Simulation summary

## Sr2NBr (R-3m)
r²SCAN results
V/N: 24.6 A^3/atom
measured: volume = 24.37 Å³/atom (diffraction)

## Ti2NbVSi4 (No. 47)
r²SCAN results
V/N: 14.4 A^3/atom

## W6ZnSiTe6 (No. 174)
PET-OMAD-S (machine-learned potential) results
V/N: 22.3 A^3/atom

## CuSe (P63mc)
LDA results
V/N: 18.9 A^3/atom
measured: CuSe (P63/mmc): volume = 19.31 Å³/atom (diffraction)

## WTiO4 (No. 119), -2% biaxial strain in the (001) plane
PBEsol+U results
V/N: 10.7 A^3/atom

## K2RbBiI6 (No. 225)
PBEsol results
V/N: 52.5 A^3/atom

## NbMnB4 (Pmmm), -3% uniaxial strain along [010]
PBEsol results
V/N: 8.2 A^3/atom

## MgZn3S4 (No. 121)
PET-OMAD-S (machine-learned potential) results
V/N: 20.0 A^3/atom

## cotunnite-type SrH2 (Pnma), -3.6% biaxial strain in the (001) plane
PBE results
V/N: 14.2 A^3/atom
measured: unstrained SrH2 (Pnma): volume = 14.93 Å³/atom (293 K, diffraction)

## Sr2HfZrO6 (Fm-3m), at 3 GPa
MACE-MPA-0 (machine-learned potential) results
V/N: 14.2 A^3/atom

## Ga3P2As (No. 164)
GFN1-xTB (tight binding) results
V/N: 18.9 A^3/atom

## Cu2ZnSnO4 (P-3m1), -1.6% biaxial strain in the (0001) plane
MACE-MPA-0 (machine-learned potential) results
V/N: 13.4 A^3/atom

## AuScBr4 (No. 12)
PET-MAD-S 1.6+D3(BJ) (machine-learned potential) results
V/N: 28.1 A^3/atom

## BiSeBr (No. 62), +1.6% uniaxial strain along [100]
PBE+D3(BJ) results
V/N: 29.3 A^3/atom

## Ag5PdSn2 (No. 6)
PBE results
V/N: 19.0 A^3/atom

## La2LuAl3O9 (Cmmm), at 6 GPa
PBE results
V/N: 10.4 A^3/atom